* monoclinic Cs4Rb2OTe2 [C2/m]: PBEsol static dielectric constant ε0 11.5
* monoclinic AgK2Rb2F5 [C2/m]: PBEsol static dielectric constant ε0 9.0
* orthorhombic RbAuO2 [Cmcm]: r2SCAN+D3(BJ)-ATM static dielectric constant ε0 5.8
* B5N4As [I-4]: PBEsol static dielectric constant ε0 8.3
* Na4Be4AsP3 [I4mm]: r2SCAN+D3(BJ)-ATM static dielectric constant ε0 11.8
* BaCaAg4S4 [C2/m]: PBEsol (remark: doubtful) static dielectric constant ε0 18.7
* trigonal InGa3P4 [P3m1]: r2SCAN (remark: doubtful) static dielectric constant ε0 11.5
* orthorhombic Y2InGaN4 [Amm2]: r2SCAN static dielectric constant ε0 12.9
* orthorhombic LaTaO4, +2% uniaxial strain parallel to [010]: r2SCAN static dielectric constant ε0 49.4 [observed: unstrained LaTaO4 (monoclinic P21/c): static permittivity = 21.2 (ceramic, 300 K, infrared reflectivity fit)]
* cubic Cs2LiAlCl6 [Fm-3m], 1 GPa: r2SCAN+D4 static dielectric constant ε0 12.1
* monoclinic AgGaSe2O8 [C2/m]: PBEsol (remark: doubtful) static dielectric constant ε0 10.1
* lithium niobate-type ZnGeO3, -2% uniaxial strain parallel to [11-20]: r2SCAN static dielectric constant ε0 17.3
* monoclinic CdSnGeZnO4 [Pm]: PBEsol (remark: doubtful) static dielectric constant ε0 22.3
* rhombohedral Ga2Sc2AlN5 [R3m], 12 GPa: PBEsol static dielectric constant ε0 36.7
* monoclinic BAl2N3 [Cc], (100) biaxial strain, ε = -2%: r2SCAN static dielectric constant ε0 8.7
* ilmenite-type NaNbO3 [R-3], -1% biaxial strain in the (0001) plane: PBEsol static dielectric constant ε0 14.2 [observed: unstrained NaNbO3 (perovskite, Pbcm): static permittivity = 350]
* trigonal Be2CdZn3Se6 [P3m1]: PBEsol static dielectric constant ε0 9.5
* CsIrTe2 [R-3m]: PBEsol (remark: doubtful) static dielectric constant ε0 16.0
* monoclinic PbSe [P2_1/m], 1.5 GPa: r2SCAN (remark: doubtful) static dielectric constant ε0 36.9 [observed: PbSe (Fm-3m) at ambient pressure: static permittivity = 210]
* FrRbKH3 [C2/m]: PBEsol static dielectric constant ε0 10.1
* CaSnF6 [C2/m]: PBEsol static dielectric constant ε0 4.9
* Li2Mg2TlGaO6 [C2], +1.5% biaxial strain in the (001) plane, other dimensions held: r2SCAN static dielectric constant ε0 22.7
* cubic Ba2ZrPbO6 [Fm-3m], -1% uniaxial strain parallel to [111]: r2SCAN static dielectric constant ε0 36.2
* monoclinic Fr3Cs3H2F4 [C2/m]: r2SCAN static dielectric constant ε0 9.2
* triclinic Nb2MoO8 [P1], (001) biaxial strain, ε∥ = +2.4%, ε⊥ = 0: r2SCAN static dielectric constant ε0 21.6
* monoclinic NaAgO2 [C2/c]: PBEsol static dielectric constant ε0 7.7
* monoclinic Ba2LaTaO6 [C2/m]: r2SCAN+D3(BJ) static dielectric constant ε0 36.2 [observed: Ba2LaTaO6 (phase not stated): static permittivity = 37.1 (ceramic, microwave frequency)]
* Li4Sn2Se3STe2 [P1]: r2SCAN static dielectric constant ε0 8.3
* tetragonal CuAl3As2Se2 [P-4m2]: PBEsol (remark: doubtful) static dielectric constant ε0 11.1
* monoclinic Ba3MoO6 [C2/m], (001) biaxial strain, ε∥ = +1.5%, ε⊥ = 0: PBEsol static dielectric constant ε0 52.8
* triclinic Al5Ga3O12 [P1]: PBEsol (remark: doubtful: the cell isn't fully relaxed) static dielectric constant ε0 14.2
* rhombohedral Ag2CaGeCl6 [R3]: PBEsol static dielectric constant ε0 15.8